First-principles data

Q: What does DD-RSH-CAM give for tetragonal ordered Mg0.5Zn0.5O (P4/nmm) (-3% equibiaxial strain in (001))?
A: The calculated min. direct gap is 6.201 eV.
As measured, Mg0.5Zn0.5O (alloy, P63mc) has a band gap of 4.5 eV (film).

Q: What does PBEsol give for rhombohedral VRuCoSi3 (R3m) (under an applied pressure of 6 GPa) (remark: without LO-TO splitting)?
A: The highest Γ-point phonon frequency is 388 cm-1.

Q: What does r²SCAN give for orthorhombic K2PdO2 (Cmc21)?
A: The minimum optical phonon frequency ω_min at the Γ point (imaginary modes negative) is 24.32 cm-1, the mean electronic dielectric constant ε_∞ is 3.989 and the long-wavelength index of refraction (isotropic average) is 1.997.

Task: estimate the mBEEF result for cubic Na3VO4 (P-43m).
Answer: heat of formation -2.37 eV per atom
Measurements on Na3VO4 (phase not stated) find a formation enthalpy of -1757.9 kJ/mol (298 K).